Calculated properties

MgZnSe2 in P3m1
functional: PET-OMAD-S (machine-learned potential)
lowest zone-center optical phonon frequency (negative if imaginary): 47.34 cm⁻¹

cubic SnPtCdLi in F-43m
functional: r2SCAN+rVV10
near-Fermi-level density of states (DOS, window half-width ≈ 0.2 eV): 0.257 states/eV per atom
⟨v_F⟩: 10.21 10⁵ m/s

InH2F in P4/mmm, O substituting for F, 1 in 8
functional: r2SCAN
lattice parameter a: 3.739 Å
c-axis lattice parameter: 4.247 Å
⟨d_NN⟩ (dopant site, 2-fold coordination): 2.012 Å
relative change in volume per atom: -1.710 %

AlGa3N4 in Cm, (010) surface, 8.0 Å film
functional: HSE06@PBE
IP: 6.62 eV

α-potassium acid fluoride(100) in I4/mcm, thickness t = 5.6 Å
functional: LDA
electron affinity χ: 1.80 eV

trigonal NbHfN2 in P3m1, Ta substituting for Hf, 1/9 substitution
functional: PET-OMat-S (machine-learned potential)
ΔE_sub: 1.35 eV

Ga3Al2AsSb4 in Cm
functional: SCAN
calculated direct gap E_g,dir: 0.745 eV

monoclinic In2Te2S in Cm
functional: PBE
volume per atom: 34.7 Å³/atom

NaBaInGa2P4 in P-42m
functional: PBEsol
remark: doubtful
near-Fermi-level density of states (DOS, window half-width ≈ 0.4 eV): 0.134 states/eV per atom

NaBiS2 in R-3m, (11-20) surface, 16.3 Å film
functional: rSCAN
calculated E_g: 1.90 eV
experimental value: NaBiS2 (alloy, Fm-3m): band gap = 1.4 eV (nanostructure, optical absorption)

trigonal CuLiClBr in P3m1
functional: r2SCAN
calculated direct gap E_g,dir: 1.698 eV

PbSn2O3 in P21/m, sheet, 1 layer
functional: rev-vdW-DF2
electron affinity χ: 2.53 eV